DFT results

formula; symmetry; case; experiment; theory; remark; result
Al₈C₃Si₃; Cm; -; -; RPBE; -; density of states within about 0.4 eV of the Fermi level 0.188 states/eV per atom
RhCuAl2; P4/mmm; -; -; PBE; -; "elastic constant C13 129.8 GPa; elastic constant C33 182.3 GPa; elastic constant C44 99.41 GPa"
MgHgS₂; P-4m2; -; -; HSE06@PBE; -; calculated band gap 2.12 eV
Cu₂InScO₄; P-3m1; -; -; PBE; -; volume 13.7 Å³ per atom
WMo₃Se₈; Imm2; under biaxial strain of +1.6% in the (010) plane; -; PBE+D3(BJ); doubtful; mean electron effective mass 0.58 electron masses
TaNiAl₂; I-4m2; uniaxially strained by +1% along [110]; -; PW91; -; calculated band gap 0.00 eV
Na₂O; Pnma; -; Na2O (Fm-3m): volume = 14.25 Å³/atom (diffraction); PET-OMAD-S (machine-learned potential); -; volume 13.3 Å³ per atom
SrCoNO₂; P4/mmm; -; -; PET-OMat-S (machine-learned potential); -; volume 11.7 Å³ per atom
YIn₂AlN₄; P2/m; -; -; PET-OMAD-S (machine-learned potential); -; formation energy -0.59 eV per atom
LuPO₄; P2₁/c; -; LuPO4 (I41/amd): volume = 11.40 Å³/atom (diffraction); PBEsol; -; volume 10.9 Å³ per atom
Ga₂CS; R3m; -; -; MS2; -; hole mass (harmonic mean over directions) 0.280 m_e
BiFe₂AlO₆; R3; -; -; PBE; -; formation energy -1.57 eV per atom
Al₂AsSb; P4/mmm; -; -; LDA; doubtful; mean Fermi velocity 6.275 10⁵ m/s
tetragonal PbTiO₃; P4mm; uniaxially strained by -1.5% along [110]; "unstrained PbTiO3 (P4mm): density = 7.9 g/cm³ (single crystal); unstrained PbTiO3 (tetragonal, P4mm): a = 3.905, c = 4.152 Å (298 K)"; PBE; -; "lattice constant a 3.812 Å; lattice constant c 4.836 Å; density 7.162 g/cm³; mean distance to the nearest neighbour 1.990 Å; shortest distance from Ti to its first shell of neighbours 1.750 Å; longest distance from Ti to its first shell of neighbours 1.750 Å"
ScIn₂AlO₆; P-6m2; using the ScGa₂AlO₆ cell parameters; -; r²SCAN; -; "mean distance to the nearest neighbour 1.930 Å; mean distance from the In site to its 6 nearest neighbours 2.123 Å"
TiMo; Cmmm; under +3.38% shear between [100] and [010]; -; r²SCAN; -; lowest optical phonon at the zone centre (negative if imaginary) 168.6 cm⁻¹